Crystal & Space group & System & Method & Remark & Result & lab value \\
\hline
BaMnP2O7 & P21/c & at 300 K & r2SCAN+U & - & median heat-carrier MFP 17 nm; median phonon group velocity (heat-carrying modes) 2.5 km s⁻¹; median τph (heat carriers) 6.7 ps & - \\
Zr3Ge & P42/n & - & r2SCAN & - & average self-force constant of Zr 124 N/m; average self-force constant of Ge 153 N/m & - \\
tetragonal BeLiAs & P4/nmm & - & r2SCAN & - & mean atomic volume 14.4 A^3/atom & volume 14.57 Å³/atom (diffraction) \\
orthorhombic ZnSe2O5 (zinc diselenite) & Pbcn & - & r2SCAN & - & elastic compliance constant s11 at T = 0 K 12.9 1/TPa; elastic compliance constant s22 at T = 0 K 11.8 1/TPa; elastic compliance constant s33 at T = 0 K 20.1 1/TPa; elastic compliance constant s12 at T = 0 K -2.32 1/TPa; elastic compliance constant s13 at T = 0 K -6.30 1/TPa; elastic compliance constant s23 at T = 0 K -6.29 1/TPa & - \\
hexagonal Ca3Sr3As4P2 & P-62m & - & r2SCAN & - & n (E ⊥ c) 2.477; refractive index nc (E ∥ c) 3.135 & - \\
orthorhombic NbNi2BO6 & Pnma & evaluated at temperature T = 600 K & r2SCAN+U & - & κph 4.7 W/(m·K); lattice thermal conductivity κl in the absence of isotopic disorder 4.7 W/(m·K); κL at 100 nm grain size 3.5 W/(m·K); lattice component of thermal diffusivity 1.2 mm²/s; isochoric heat capacity per unit volume 3.76 MJ/(m³ K); anharmonic linewidth/frequency (heat-capacity-weighted, %) 3.3 & - \\
Cu4Ga3AlSe8 & P1 & - & HSE06 & - & high-frequency relative permittivity 7.35; n 2.71; birefringence Δn 0.006; sub-bandgap reflectance 0.213; electronic dipole polarizability 56.5 Å³ per formula unit & - \\
CaMo2O7 & P21 & - & r2SCAN & - & ferroelectric switching barrier (upper bound) 26.5 meV/atom; upper bound on the polar well depth 10.3 meV/atom; upper limit on the intrinsic ferroelectric switching field Esw 170 MV/cm; energy of the nonpolar reference structure relative to the polar phase 10.3 meV/atom & - \\
tetragonal Ba3SiS5 & I4/mcm & - & r2SCAN+rVV10 & - & highest phonon frequency ω_max 577 1/cm; frequency of the highest longitudinal optical (LO) mode at the Γ point 576 1/cm; average phonon frequency ⟨ω⟩ 190 1/cm; ΘD from the first moment of the phonon DOS 364 K; widest gap in the phonon density of states 153 1/cm; zero-point energy 35.3 meV/atom & - \\
Ba2SeF2 & I4/mmm & at 300 K & r2SCAN+rVV10 & - & third-order anharmonic force in classically sampled thermal configurations as a percent of the harmonic force 20; Γ_4ph as a percentage of Γ_total for heat-carrying phonons 14; off-diagonal contribution to lattice thermal conductivity in percent 3 & - \\
tetragonal AlGaAg2Te4 & I-4 & - & r2SCAN and r2SCAN+rVV10 & signs depend on the cell's orientation & 41 component of the linear electro-optic tensor r -5.80 pm/V; 63 component of the linear electro-optic tensor r -5.42 pm/V; 13 component of the linear electro-optic tensor r 0.56 pm/V; 51 component of the linear electro-optic tensor r 0.51 pm/V & - \\
Ag3SF & R3 & - & r2SCAN & - & elastic constant C15 1.3 GPa & - \\